Computed values

With HSEsol, we obtain for MgCdZr2Zn2 in Imma a cell volume per atom of 19 Å³/atom.

Calculations on ordered PtAl0.25Ga0.75Ge in P-43m with HSE yield a cell volume per atom of 18 Å³/atom.

As measured, unstrained TiAu (Pm-3m) has a volume of 17.23 Å³/atom (diffraction). Calculations on B19 TiAu in Pmma (-2% biaxial strain in the (100) plane) with LDA (remark: doubtful) yield a cell volume per atom of 15 Å³/atom.

With GGA-PBEsol, we obtain for Mg2Cd4S5Se in Pmm2 a cell volume per atom of 19 Å³/atom.